Simulation summary

According to HSE06, TeO2 [No. 19] has a HSE06 differential Raman cross section per unit volume of the most intense peak above 50 cm⁻¹ of 466.4 10⁻⁹ per cm and steradian, a total Raman scattering efficiency above 50 cm⁻¹ (HSE06, LO modes excluded) of 1630.7 10⁻⁹ per cm and steradian, an area of the dominant Raman line normalised to that of the whole spectrum, from the HSE06 hybrid functional of 29 % and a highest zone-centre vibrational wavenumber from HSE06, excluding the LO shift of 843 cm^-1. In experiments on TeO2 (P43212), the highest zone-centre phonon is 786 cm⁻¹ (single crystal, 85 K, Raman scattering). At the HSE06 level, LiMgTiF6 [No. 149] shows a HSE06 differential Raman cross section per unit volume of the most intense peak above 50 cm⁻¹ of 4.6 10⁻⁹ per cm and steradian, a total Raman scattering efficiency above 50 cm⁻¹ (HSE06, LO modes excluded) of 18.4 10⁻⁹ per cm and steradian, an area of the dominant Raman line normalised to that of the whole spectrum, from the HSE06 hybrid functional of 25 % and a highest zone-centre vibrational wavenumber from HSE06, excluding the LO shift of 541 cm^-1.